GeSi5 [I-4m2] | PBE | calculated minimum direct energy gap 0.618 eV
SnSi5 [P3m1] | HSE06@PBE | calculated minimum direct energy gap 1.045 eV
TiGeO4 [Pmn21], (100) slab, 4.4 Å slab | HSEsol | calculated minimum direct energy gap 2.519 eV
ordered GaP0.2As0.8 [R3m] | LDA (remark: doubtful: the gap is so narrow that the bands may be crossed or inverted) | calculated minimum direct energy gap 0.145 eV; vs experiment: GaP0.2As0.8 (alloy, F-43m): band gap 1.62 eV (300 K)